Gd3SbO3 (C2/m): theory against experiment

Volume. Calculations give 19.3 Å³/atom with DFT (r2SCAN) and 19.61 Å³/atom with DFT (PBE). Experiment gives 19.30 Å³/atom (293 K, diffraction).